Computed values

| crystal | space group | case | method | remark | cell volume per atom [Å³/atom] | experiment |
|---|---|---|---|---|---|---|
| orthorhombic AlRuTaTi | Pmmm, no. 47 | - | r2SCAN | - | 15.5 | - |
| tetragonal Al4GaN5 | I4/m, no. 87 | at a pressure of 16 GPa | PBEsol | - | 8.1 | - |
| In4GaAsSb4 | Imm2 | - | PET-OMat-S (machine-learned potential) | - | 33.8 | - |
| trigonal Al2BPAs2 | P3m1, no. 156 | - | r2SCAN | - | 19.1 | - |
| rhombohedral Zn3MgS2Se2 | R3m, no. 160 | uniaxially strained by -0.5% along [0001] | r²SCAN+D3(BJ) | - | 21.5 | - |
| tetragonal Zn4LuMg2 | I4/mmm, no. 139 | - | r²SCAN+rVV10+SOC | - | 17.5 | - |
| Cu4SnGeS6 | Cm | +2% biaxial strain in the (100) plane | HSE06 | - | 20.0 | - |
| tetragonal PdMoHf2 | P4/mmm, no. 123 | - | vdW-DF3-opt1 | - | 17.6 | - |
| tetragonal Ag2Rh | I4/mmm, no. 139 | - | vdW-DF2 | - | 18.3 | - |
| IrPS | P213 | +2.4% uniaxial strain along [001] | HSE06 | - | 15.2 | - |
| epsilon-tantalum(III) nitride | P-62m, no. 189 | (0001) biaxial strain, ε = -1.6% | r2SCAN | - | 11.1 | unstrained TaN (P-62m): volume = 11.34 Å³/atom (diffraction) |
| rhombohedral BAlNAs | R3m, no. 160 | - | HSE06 | - | 12.4 | - |
| Sn2AsS | R-3m | - | r2SCAN | - | 23.9 | - |
| tetragonal Al2ZnW | I-4m2, no. 119 | - | WC | - | 14.5 | - |
| RbLuTe2 | R-3m | - | AM05 | - | 35.2 | - |
| cubic AlZnRhIr | F-43m, no. 216 | (110) biaxial strain, ε = -0.8% | HSEsol+SOC | - | 12.9 | - |
| tetragonal In5P4Sb | I-4, no. 82 | - | GFN1-xTB (tight binding) | - | 27.8 | - |
| rhombohedral hafnium(II) chloride | R3m, no. 160 | - | optB88-vdW | - | 20.8 | - |
| cubic InRh2Zn | Fm-3m, no. 225 | - | LDA | - | 14.4 | - |
| triclinic Ni10SiGe | P-1, no. 2 | - | PBEsol | - | 10.5 | - |
| MnP-type WP | Pnma | - | r2SCAN | - | 14.5 | volume = 14.39 Å³/atom (diffraction) |
| orthorhombic Sn2Pb2Se2STe | Pmmm, no. 47 | - | r²SCAN+rVV10 | - | 28.4 | - |
| rhombohedral IrCo3Sc2 | R-3m, no. 166 | - | HSE06 | doubtful: a missing or small moment may come from starting with too little spin, or none | 13.7 | - |
| chalcopyrite copper aluminium disulphide | I-42d, no. 122 | (110) biaxial strain, ε = +1.5% | r2SCAN | - | 18.7 | unstrained CuAlS2 (I-42d): volume = 18.38 Å³/atom (diffraction) |
| rhombohedral SnAg2TeO6 | R3, no. 146 | - | HSE06 | - | 14.1 | - |
| hexagonal Ru3Nb | P63/mmc, no. 194 | - | HSEsol+SOC | - | 14.0 | - |
| orthorhombic elemental silicon | Cmmm, no. 65 | - | MACE-MPA-0 (machine-learned potential) | - | 15.0 | Si (Fd-3m): volume = 20.02 Å³/atom (300 K, diffraction) |
| orthorhombic CaMgO2 | Pmmn, no. 59 | - | r2SCAN | - | 11.6 | - |
| monoclinic Mo2TiZrN2 | Pm, no. 6 | - | PBEsol | - | 12.6 | - |
| cubic Ga2Si2O7 | Fd-3m, no. 227 | - | r²SCAN0+SOC | - | 8.4 | - |
| cubic Ga3Ca | Pm-3m, no. 221 | - | MACE-MPA-0 (machine-learned potential) | - | 20.5 | - |
| monoclinic magnesium molybdate | C2/c, no. 15 | - | MACE-MPA-0 (machine-learned potential) | - | 11.7 | MgMoO4 (C2/m): volume = 13.23 Å³/atom (293 K, diffraction) |